{"formula": "NaLa(O2)2", "sg": "P-1", "xc": "r²SCAN", "formation energy [eV/atom]": -1.95}
{"formula": "RuSn2H6", "sg": "Fm-3m", "xc": "r²SCAN+rVV10", "formation energy [eV/atom]": 0.22}
{"formula": "Nd7Pt3", "sg": "P63mc", "xc": "r²SCAN", "formation energy [eV/atom]": -0.81}
{"formula": "Mg3B2N4", "sg": "Ccce", "xc": "HSE", "formation energy [eV/atom]": -0.85}
{"formula": "ScGaO3", "sg": "C2/m", "xc": "r²SCAN", "formation energy [eV/atom]": -2.97}
{"formula": "Mg4S5Cl6", "sg": "P-1", "xc": "r²SCAN", "formation energy [eV/atom]": -1.47}
{"formula": "double perovskite LiLa2RuO6", "xc": "HSE", "formation energy [eV/atom]": -2.55}
{"formula": "Cs2TlYI6", "sg": "P21/c", "xc": "r²SCAN+rVV10", "formation energy [eV/atom]": -1.53}
{"formula": "GaTe3", "sg": "P-3m1", "xc": "r²SCAN+D4", "formation energy [eV/atom]": -0.11}
{"formula": "CsK3Sn2Cl8", "sg": "P1", "xc": "r²SCAN", "formation energy [eV/atom]": -1.79}
{"formula": "ZnBeGe2N4", "sg": "I-4", "xc": "r²SCAN", "formation energy [eV/atom]": -0.47}
{"formula": "Sc2Hf3", "sg": "Cmcm", "xc": "GGA-PBEsol", "formation energy [eV/atom]": -0.01}
{"formula": "NaLiO", "sg": "Pnma", "xc": "r²SCAN", "formation energy [eV/atom]": -1.63}
{"formula": "Mg3(SO4)2(SeO4)", "sg": "I41/amd", "xc": "r²SCAN", "formation energy [eV/atom]": -1.85}
{"formula": "Y4Mg3Si2", "sg": "P2/m", "xc": "r²SCAN", "formation energy [eV/atom]": -0.38}
{"formula": "Si5O9Te", "sg": "P21", "xc": "r²SCAN", "formation energy [eV/atom]": -2.69}
{"formula": "Be8Hf9Te8", "sg": "P-3m1", "xc": "r²SCAN+rVV10", "formation energy [eV/atom]": -0.54}
{"formula": "Sr15PtTi16O48", "sg": "I4mm", "xc": "r²SCAN", "formation energy [eV/atom]": -3.36}
{"formula": "RhAg3", "sg": "Cmmm", "case": "nonmagnetic calculation", "xc": "r²SCAN", "formation energy [eV/atom]": 0.17}
{"formula": "RbGaH3", "sg": "P-1", "xc": "r²SCAN", "formation energy [eV/atom]": -0.27}
{"formula": "Tb4Ga13", "sg": "Im-3m", "xc": "r²SCAN", "formation energy [eV/atom]": -0.52}
{"formula": "Ge23N32Te", "sg": "R-3m", "xc": "r²SCANh", "formation energy [eV/atom]": 0.04}
{"formula": "Pt5InSi", "sg": "P4/mmm", "xc": "r²SCAN", "formation energy [eV/atom]": -0.60}
{"formula": "Ta3Au2", "sg": "I4/mmm", "xc": "optB86b-vdW", "formation energy [eV/atom]": -0.17}
{"formula": "PdSn2", "sg": "F-43m", "xc": "r²SCAN", "formation energy [eV/atom]": -0.28, "experiment": "PdSn2 (I41/acd): formation enthalpy = -150 kJ/mol, or -0.518 eV per atom (at 300 K, by direct drop calorimetry)"}
{"formula": "ordered CuIn0.5Al0.5S2", "sg": "I-4", "xc": "r²SCANh", "formation energy [eV/atom]": -0.85}
{"formula": "ordered K0.5Na0.5H2N3O9", "sg": "P1", "xc": "r²SCAN+D3", "formation energy [eV/atom]": -0.66}
{"formula": "ThFeAl", "sg": "P-62m", "xc": "r²SCAN", "formation energy [eV/atom]": -0.19}
{"formula": "La2Pt5Bi3", "sg": "Ibam", "xc": "r²SCAN", "formation energy [eV/atom]": -0.69}
{"formula": "Cs11Sb3O13", "sg": "P-1", "xc": "r²SCAN", "formation energy [eV/atom]": -1.64}
{"formula": "Sr10O(PO4)6", "sg": "P-6", "xc": "r²SCAN", "formation energy [eV/atom]": -3.14}
{"formula": "V7(BO3)8", "sg": "R-3", "xc": "r²SCAN+U", "formation energy [eV/atom]": -2.55}